[PET-MAD-S 1.6+D3(BJ) (machine-learned potential)] In3PAsSb [P3m1] (remark: without LO-TO splitting): top optical phonon = 306 cm-1
[rev-vdW-DF2] Cr3CoS4Br4 [Amm2], two-dimensional crystal, layer number N = 1: theoretical band gap = 0.00 eV
[PBE+D3(BJ)] MoReS2Se2 [Cm], sheet, 2 layers: cleavage energy = 0.61 J/m2
[GGA-PBE] MgZnO2 [P3m1], (11-20) surface, 4.9 Å thick layer: electron affinity = 3.41 eV
[HSE] GeSn2N4 [P2_1/m], (010) surface, 8.3 Å thick layer: ionization energy = 6.35 eV
[GGA-PBE] Si2CN4 [Aea2], (100) surface, 11.1 Å film: electron affinity = 2.83 eV
[GGA-PBEsol] PbCdSe2 [R-3m], Ag_{Pb}, substitution level 1/7: lattice constant a = 4.109 Å, lattice constant c = 20.12 Å, mean distance from the doped site to its 6 nearest neighbours = 2.887 Å, change in volume per atom = -2.867 %
[SevenNet-0 (machine-learned potential)] LaYTa2O8 [P2], Ta_{i}^{×}, 24 atoms per supercell, pure elements as reference: defect formation energy = 4.75 eV
[GGA-PBE] Nb2V2CN3 [Cm], (010) surface, 7.6 Å thick layer: density of states within about 0.2 eV of the Fermi level = 0.469 states/eV per atom
[GGA-PBEsol] K2RbCl3 [I4/mmm]: lattice constant a = 4.486 Å, lattice constant c = 18.98 Å
[PET-OMat-S (machine-learned potential)] K2PdCl4 [P4/mmm], Sb substituting for Pd, 1 in 4: substitution energy = 0.23 eV
[GGA-PBE] La2O2Te [I4/mmm], (101) surface, 7.9 Å film: ionization energy = 2.81 eV
[DFT-LDA] MgAl2 [P-3m1], (0001) surface, 21.5 Å thick layer: work function = 3.98 eV
[GGA-PBEsol] FeCoPt2 [Pmmm]: Poisson's ratio (Hill average) = 0.303, longitudinal speed of sound in a polycrystal = 4.912 km/s, transverse speed of sound in a polycrystal = 2.611 km/s, elastic Debye temperature = 367.7 K
[PET-MAD-S 1.6 (machine-learned potential)] Pt2GeSi [Pmc2_1]: lowest optical phonon at the zone centre (negative if imaginary) = -32.31 cm⁻¹
[GGA-PBE] Ge2InSbTe5 [Cm]: theoretical band gap = 0.26 eV
[vdW-DF2] ZrTi2N3 [P-3m1]: density of states within about 0.4 eV of the Fermi level = 0.404 states/eV per atom
[GGA-PBE] WAl4 [I4/m]: volume = 15.5 Å³/atom
[r2SCAN+rVV10] marcasite-type RuSb2, Bi_{Sb}, substitution level 1/16: theoretical gap between filled and empty levels = 0.113 eV
[SCAN] CdZn4Se5 [R3m], (11-20) surface, 8.1 Å thick layer: theoretical band gap = 2.18 eV; vs lab value: Cd0.2Zn0.8Se (alloy, zincblende, F-43m): band gap = 2.37 eV (film, 300 K, spectroscopic ellipsometry)
[GGA-PBEsol] Ga4TeSeS2 [Pm]: volume = 25.8 Å³/atom
[GGA-PBEsol] MoRu [Pm-3m], (110) surface, 13.2 Å thick layer (remark: doubtful: it includes the strain energy of another functional's geometry): surface energy = 1.66 J/m2
[GGA-PBEsol] Ti2CoAl3 [P4mm]: lattice constant a = 2.896 Å, lattice constant c = 10.34 Å, density = 4.512 g/cm³, mean distance to the nearest neighbour = 2.603 Å, shortest distance between two atoms = 2.406 Å
[GGA-PBE] RuCoNi2Si8 [Cmmm], Cu_{Ni}, substitution level 1/4: density of states within about 0.4 eV of the Fermi level = 0.248 states/eV per atom